{"compound": "α-Sr2VO4", "space_group": "I4/mmm", "system": "+0.75% biaxial strain in the (110) plane", "method": "DFT-r2SCAN", "unit cell dimension a [angstrom]": 3.805, "length of lattice vector c [angstrom]": 12.83, "D_calc [g/cm³]": 5.190, "average nearest-neighbour interatomic distance [angstrom]": 2.111, "shortest V–neighbor distance in the first coordination shell [angstrom]": 1.902, "distance from V to its farthest first-shell neighbor [angstrom]": 2.014, "experiment": "unstrained Sr2VO4 (tetragonal K2NiF4-type, I4/mmm): a = 3.835, c = 12.565 Å (ceramic, powder diffraction)"}
{"compound": "K2CaC2O6", "space_group": "R-3m", "method": "PBEsol+D3", "hole effective mass m_h* harmonically averaged over directions [m_0]": 2.215}
{"compound": "Ta2Cu", "space_group": "P4/mmm", "method": "DFT-PBEsol", "D_calc [g/cm³]": 13.49, "average nearest-neighbour interatomic distance [angstrom]": 2.572, "unit cell dimension a [angstrom]": 4.157, "length of lattice vector c [angstrom]": 3.031, "⟨d⟩ from the Ta site to its 4 NNs [angstrom]": 2.572}
{"compound": "rhombohedral MoAsI", "space_group": "R3m", "system": "+2% uniaxial strain along [1-100], other dimensions held", "method": "DFT (LDA)", "mean density of states in a window of roughly ±0.2 eV centred on E_F [states/eV per atom]": 0.253, "average v_F [10⁵ m/s]": 3.391, "energy difference ΔE with respect to the unstrained lattice [meV/atom]": 4.405, "uniaxial stress (tension positive) [GPa]": 3.020}
{"compound": "cubic CsTlF3", "space_group": "Fm-3m", "system": "-1.6% biaxial strain in the (110) plane", "method": "DFT-PBE", "cell volume per atom [Å³ per atom]": 23}
{"compound": "trigonal Al2PSb", "space_group": "P3m1", "method": "PET-OMat-S (machine-learned potential)", "lowest q = 0 optical phonon frequency ν_opt (minus sign if imaginary) [1/cm]": 67.53}
{"compound": "monoclinic InGaAl2N4", "space_group": "Cm", "system": "+4.5% uniaxial strain along [001]", "method": "PBE+D4", "calculated smallest direct gap [eV]": 1.414}
{"compound": "TiWO5", "space_group": "I4mm", "method": "rVV10", "cell volume per atom [Å³ per atom]": 18}
{"compound": "SrCaCo2O5", "space_group": "Pmmm", "system": "-0.8% biaxial strain in the (001) plane", "method": "DFT-PBEsol", "total magnetic moment per atom [μB per atom]": 0.6}
{"compound": "Zr3TiS8", "space_group": "Amm2", "method": "DFT-PBE", "unit cell dimension a [angstrom]": 4.313, "b [angstrom]": 8.828, "length of lattice vector c [angstrom]": 12.69, "D_calc [g/cm³]": 3.975, "average nearest-neighbour interatomic distance [angstrom]": 2.513, "shortest Ti–neighbor distance in the first coordination shell [angstrom]": 2.434}
{"compound": "trigonal Pb2SiGe3", "space_group": "P3m1", "method": "PET-OMat-S (machine-learned potential)", "lowest q = 0 optical phonon frequency ν_opt (minus sign if imaginary) [1/cm]": 33.43}
{"compound": "B2 RuTi", "space_group": "Pm-3m", "method": "PET-OMat-S (machine-learned potential)", "bulk elastic modulus [GPa]": 206}
{"compound": "zincblende aluminum phosphide", "system": "+1.12% shear strain between [110] and [001]", "method": "PBE0", "calculated E_gap [eV]": 2.9, "experiment": "unstrained AlP (sphalerite, F-43m): band gap 2.5 eV (298 K)"}
{"compound": "cubic strontium titanate", "space_group": "Pm-3m", "system": "started as Pmmm", "method": "DFT-PBEsol", "D_calc [g/cm³]": 5.152, "average nearest-neighbour interatomic distance [angstrom]": 2.109, "unit cell dimension a [angstrom]": 3.896, "closest interatomic contact involving titanium [angstrom]": 1.948, "experiment": "density 5.11 g/cm³ (cubic), a = 3.9 Å (cubic)"}
{"compound": "4H-SiC", "space_group": "P63mc", "system": "-0.5% biaxial strain in the (0001) plane", "method": "WC", "calculated E_gap [eV]": 2.1, "experiment": "unstrained SiC (4H, P63mc): band gap 3.26 eV (below 5 K)"}
{"compound": "Pb3Si5", "space_group": "P3m1", "system": "+4.5% shear strain between [11-20] and [1-100]", "method": "SCAN", "mean density of states in a window of roughly ±0.2 eV centred on E_F [states/eV per atom]": 0.243}
{"compound": "KTaO3", "space_group": "Pm-3m", "method": "DFT-PBE", "remark": "doubtful", "hole effective mass m_h* harmonically averaged over directions [m_0]": 1.517}
{"compound": "tetragonal Hf4CrN5", "space_group": "I4/m", "system": "-2% biaxial strain in the (001) plane", "method": "MACE-MPA-0 (machine-learned potential)", "cell volume per atom [Å³ per atom]": 11}
{"compound": "VFe", "space_group": "Pm-3m", "method": "DFT-PBEsol", "mean density of states in a window of roughly ±0.2 eV centred on E_F [states/eV per atom]": 1.325, "average v_F [10⁵ m/s]": 2.823, "spin polarization near the Fermi level [%]": 60.98, "isotropic shear modulus μ (Hill approximation) [GPa]": 61.86, "E_Hill [GPa]": 170.6, "C11 [GPa]": 298.7, "experiment": "shear modulus 65.6 GPa (ultrasonic pulse-echo)"}
{"compound": "BAlP2", "space_group": "P3m1", "method": "DFT-PBE", "D_calc [g/cm³]": 2.568, "average nearest-neighbour interatomic distance [angstrom]": 2.093, "unit cell dimension a [angstrom]": 3.519, "length of lattice vector c [angstrom]": 6.015, "⟨d⟩ from the B site to its 4 NNs [angstrom]": 2.090}
{"compound": "rhombohedral SrHfCO", "space_group": "R3m", "system": "-2.4% biaxial strain in the (0001) plane", "method": "DFT-PBE", "unit cell dimension a [angstrom]": 3.346, "length of lattice vector c [angstrom]": 18.07, "D_calc [g/cm³]": 8.359, "average nearest-neighbour interatomic distance [angstrom]": 2.340, "shortest Hf–neighbor distance in the first coordination shell [angstrom]": 2.198, "distance from Hf to its farthest first-shell neighbor [angstrom]": 2.400}
{"compound": "KYNiO3", "space_group": "Imm2", "method": "MACE-MPA-0 (machine-learned potential)", "cell volume per atom [Å³ per atom]": 14}
{"compound": "tetragonal lead zirconate (PbZrO3)", "space_group": "P4mm", "method": "PW91", "calculated E_gap [eV]": 2.2}
{"compound": "cubic NiCu2", "space_group": "Fm-3m", "method": "vdW-DF2", "C11 [GPa]": 61.48, "C12 [GPa]": 51.69, "C44 [GPa]": -20.85}